Simulation summary

Q: What does GLLB-SC give for HgZn3S2Se2 (Pm)?
A: The theoretical band gap is 1.67 eV.

Q: What does HSE06 give for Lu₃MgO (Pm-3m) (same cell size and shape as MgLa₃O)?
A: The theoretical band gap is 0.00 eV.

Q: What does r²SCAN+rVV10 give for hP12-WB₂ (P6₃/mmc)?
A: The theoretical band gap is 0.00 eV.
As measured, it has a band gap of 0 eV (metallic, no gap).

Q: What does GW (G₀W₀@r²SCAN) give for Ta₂SrO₆ (C2/m)?
A: The theoretical band gap is 6.36 eV.
Experimentally, Ta2SrO6 (orthorhombic, Pnma) has a band gap of 4.4 eV.

Q: What does HSE06 give for Al₂Hf₃ZrC₂ (P3m1)?
A: The theoretical band gap is 0.00 eV.

Task: estimate the r2SCAN result for ZnHgCd₂Te₂SeS (Pmm2).
Answer: theoretical band gap 0.54 eV

Q: What does HSEsol give for GaB₂P₂Sb (P3m1)?
A: The theoretical band gap is 0.82 eV.

Task: estimate the HSEsol result for Au₅V (P2/m) (under biaxial strain of +1.5% in the (001) plane, other dimensions fixed).
Answer: theoretical band gap 0.00 eV

Q: What does HSE06 give for Ga₂MgO₄ (Cmcm) (same cell size and shape as MgAl₂O₄)?
A: The theoretical band gap is 5.82 eV.

Q: What does r²SCAN+D3(BJ) give for ScGe₂ (Cmcm) ((001) biaxial strain, ε = +2%)?
A: The theoretical band gap is 0.00 eV.
In experiments on unstrained ScGe2 (Cmcm), the band gap is 0 eV (a metal, no gap).

Task: estimate the HSE06 result for M'-type TaLuO₄.
Answer: theoretical band gap 5.68 eV

Task: estimate the DSH result for K3InBr4 (I4/mmm) (+3.6% biaxial strain in the (001) plane).
Answer: theoretical band gap 4.66 eV

Q: What does r²SCAN+SOC give for In₃AgSb₂Te₂ (P-4m2) ((001) biaxial strain, ε = +2%)?
A: The theoretical band gap is 0.00 eV.

Task: estimate the PBEsol result for zinc-blende ZnSe (F-43m) (-0.5% uniaxial strain along [110]).
Answer: theoretical band gap 1.22 eV
When unstrained ZnSe (F-43m) is measured, the band gap is 2.7 eV (bulk).

Q: What does r²SCAN+SOC give for ordered Hf₀.₅Zr₀.₅V₅ (C2/m)?
A: The theoretical band gap is 0.00 eV.

Q: What does N12-SX give for Zn₄PdHf (P6/mmm)?
A: The theoretical band gap is 0.00 eV.

Q: What does LDA (VWN) give for Nb₂PbO₆ (C2/m)?
A: The theoretical band gap is 2.60 eV.

Q: What does LDA give for Rb₄HClBr₂ (P2/m) (uniaxial strain ε = -1% along [001])?
A: The theoretical band gap is 3.15 eV.

Task: estimate the LDA result for AgCoCaGe₂ (F222).
Answer: theoretical band gap 0.00 eV

Task: estimate the PBEsol result for Pb₂Zn₃SiP₆ (C2).
Answer: theoretical band gap 0.00 eV

Task: estimate the HSE06+D3(BJ) result for alpha-O (at p = 3 GPa).
Answer: theoretical band gap 4.13 eV

Q: What does DD-r²SCANH give for H₃SBr (R3m) (uniaxial strain ε = -1.5% along [1-100])?
A: The theoretical band gap is 6.81 eV.

Q: What does HSE06 give for Al₃CoY₂ (Cm)?
A: The theoretical band gap is 0.00 eV.

Q: What does HSE06 give for CaRbH₂F (P4/mmm) (uniaxial [100] strain of +1.6%, laterally clamped)?
A: The theoretical band gap is 4.25 eV.